Calculated properties

Compound, Space group, Case, Theory, Result, experiment
PbHg4SSe4, R3m, -, PBEsol, theoretical band gap 0.00 eV, -
TaPt7, I4/mmm, -, EAM (force field), lowest optical phonon at the zone centre (negative if imaginary) 66.47 cm⁻¹, -
CuGaOSe, P3m1, at 7.5 GPa, r2SCAN, lattice constant a 3.534 Å; lattice constant c 5.795 Å; density 6.045 g/cm³; mean distance to the nearest neighbour 1.997 Å; shortest distance from Se to its first shell of neighbours 2.313 Å; longest distance from Se to its first shell of neighbours 2.381 Å, -
DyCo3B2, P6/mmm, -, PET-OMat-S (machine-learned potential), volume 10.8 Å³ per atom, volume 11.13 Å³/atom (diffraction)
NbIrSi, F-43m, -, PBEsol, bulk modulus 219 GPa, -
Ni2In3, P-3m1, [0001] axis strained uniaxially by +2.4%, HSE06, density of states within about 0.2 eV of the Fermi level 0.253 states/eV per atom, -
Mo3Co2NiSi3, P3m1, "uniaxial [1-100] strain of +2%, laterally clamped", r2SCAN, theoretical band gap 0.00 eV, -
BaFe2Sb4O14, C2/c, -, PBEsol, largest spin moment on one atom 3.729 μB, -
Mo3PtS7Te, Pm, [100] axis strained uniaxially by +1.2%, r²SCAN+D3(BJ), longest distance from Te to its first shell of neighbours 2.725 Å; mean transverse strain -0.225 %, -
Ca3PClBr2, P4/mmm, -, PBEsol, theoretical band gap 1.54 eV, -
SiCl3, R-3, (0001)-plane biaxial strain: -0.8%, optB88-vdW, theoretical band gap 4.87 eV, -
InGa2Al3Sb6, R3, -, mBJ, hole mass (harmonic mean over directions) 0.173 m_e, -